DFT results

ordered NiGe0.125Si0.875 (space group Pm) was studied in SCAN, where its density of states within about 0.4 eV of the Fermi level equals 0.264 states/eV per atom.
TiKH3 (space group Pm-3m) (using the KVH3 cell parameters) was studied in r²SCAN, where its net magnetic moment equals 0.00 μB/atom.
Ca2ZrTiO6 (space group P4/mmm) (on the lattice of Pb2ZrTiO6) was studied in PBEsol, where its mean distance to the nearest neighbour equals 2.149 Å and its mean distance from the Ca site to its 12 nearest neighbours equals 2.851 Å.
MoWS3Te (space group P3m1) was studied in PBE+D3(BJ), where its mean electron effective mass equals 0.57 m_e.
Experiment gives Mo0.5W0.5S2 (alloy, P63/mmc) a smallest direct gap of 1.86 eV (300 K, A exciton transition energy, exciton binding not added). Within optB88-vdW, ordered Mo0.5W0.5S2 (space group Cm) is found to have a calculated smallest direct gap of 1.644 eV.
ReScSr2O6 (space group Fm-3m) (+2.25% biaxial strain parallel to (001)) was studied in r²SCAN, where its density of states within about 0.2 eV of the Fermi level equals 0.283 states/eV per atom.
SnSi5C6 (space group P3m1) was studied in GFN1-xTB (tight binding) (remark: without LO-TO splitting), where its highest zone-center phonon frequency equals 881 cm-1.
Within RPBE, Sn2Cu5Pd (space group Pmm2) (remark: doubtful: it includes the strain energy of another functional's geometry) is found to have a formation energy of -0.08 eV/atom.
Fe3Mo3ZrSi6 (space group Cmm2) was studied in PBE (remark: not the ground state), where its density of states within about 0.4 eV of the Fermi level equals 0.641 states/eV per atom, its spin polarisation near the Fermi level equals -14.57 % and its largest spin moment on one atom equals 2.018 μB.
MnRbOF3 (space group Pbam) was studied in PBE+U, where its largest spin moment on one atom equals 3.730 μB.
In the lab, Ru (P63/mmc) shows a Young's modulus of 412 GPa and a Poisson's ratio of 0.245 (single crystal, Hill average of measured single-crystal constants). In the lab, Ru (hcp, P63/mmc) shows a shear modulus of 173 GPa. Within GFN1-xTB (tight binding), face-centered cubic elemental ruthenium is found to have a shear modulus (Hill average) of 150.9 GPa, a Young's modulus (Hill average) of 366.3 GPa, an elastic constant C11 of 347.1 GPa, an elastic constant C12 of 146.8 GPa, an elastic constant C44 of 198.6 GPa and a Poisson's ratio (Hill average) of 0.214.
Within LDA, Ga3Al2P5 (space group R3m) is found to have a calculated band gap of 1.36 eV.